{"compound": "CaFe2O4-type NaCr2O4", "method": "DFT (r2SCAN)", "net moment [μB per atom]": 0.71}
{"compound": "SbVS4", "system": "free-standing 2D crystal, lattice fixed to that of SbVSe4", "method": "DFT (LDA)", "net moment [μB per atom]": 0.00}
{"compound": "CuCr2O4", "space_group": "Fd-3m", "system": "+0.75% biaxial strain in the (111) plane", "experimental value": "unstrained CuCr2O4 (tetragonally distorted normal spinel, I41/amd): saturation moment per atom = 0.071 μB", "method": "DFT (PBE)", "net moment [μB per atom]": 0.71}
{"compound": "SrNdV2O5", "space_group": "P4/mmm", "method": "hybrid DFT (HSE06)", "remark": "doubtful", "net moment [μB per atom]": 0.89}
{"compound": "Cr3SnP", "space_group": "P-421m", "method": "DFT (LDA)", "remark": "doubtful", "net moment [μB per atom]": 0.17}
{"compound": "RuCo2Ag", "space_group": "P3m1", "method": "revPBE", "net moment [μB per atom]": 0.78}
{"compound": "MnFePtNi", "space_group": "Pmmm", "system": "-2.4% equibiaxial strain in (001)", "method": "DFT (PBEsol)", "net moment [μB per atom]": 0.00}
{"compound": "Co3O4", "space_group": "Fd-3m", "system": "+1.6% biaxial strain in the (111) plane", "method": "DFT (PBEsol)", "net moment [μB per atom]": 0.00}
{"compound": "tetrataenite (NiFe)", "system": "+2% equibiaxial strain in (001)", "experimental value": "unstrained NiFe (alloy, Fm-3m): saturation moment per atom = 1.64 μB (magnetic induction)", "method": "DFT (r2SCAN)", "net moment [μB per atom]": 1.77}
{"compound": "ScAg2CoF7", "space_group": "Imma", "method": "PBE+U", "net moment [μB per atom]": 0.00}
{"compound": "Na2MnCl4", "space_group": "Pbam", "system": "ferromagnetic", "method": "DFT (PBE)", "net moment [μB per atom]": 0.71}
{"compound": "stannite-type CFTSe", "method": "DFT (LDA)", "net moment [μB per atom]": 0.00}
{"compound": "Fe2CoNi", "space_group": "Pmm2", "system": "on the lattice of Fe2PdNi", "method": "DFT (LDA)", "net moment [μB per atom]": 1.85}
{"compound": "Co6PdGaN2", "space_group": "P4/mmm", "system": "sheared by +3% between the [110] and [001] axes", "method": "DFT (PBEsol)", "net moment [μB per atom]": 0.67}
{"compound": "La2RuCuSb4", "space_group": "P-4m2", "system": "-0.5% equibiaxial strain in (100)", "method": "DFT (PBEsol)", "net moment [μB per atom]": 0.00}
{"compound": "BiRuAl2O6", "space_group": "R3", "method": "DFT (PBEsol)", "net moment [μB per atom]": 0.10}